First-principles data

α-quartz SiO₂ was studied in HSE06, where its calculated lowest direct bandgap equals 8.08 eV. When SiO2 (P42/mnm) is measured, the optical gap is 8.75 eV (single crystal, 290 K, optical absorption threshold).
AgSbS₂ (space group #14) was studied in HSE06, where its calculated lowest direct bandgap equals 1.37 eV. In experiments on AgSbS2 (miargyrite, monoclinic, Cc), the band gap is 1.72 eV (powder, diffuse reflectance spectroscopy).
Ga₃MoO₆ (space group #206) was studied in HSE06, where its calculated lowest direct bandgap equals 2.22 eV.
Within HSE06, NH₄Cu₂F₅·NH₃ (space group #9) is found to have a calculated lowest direct bandgap of 4.45 eV.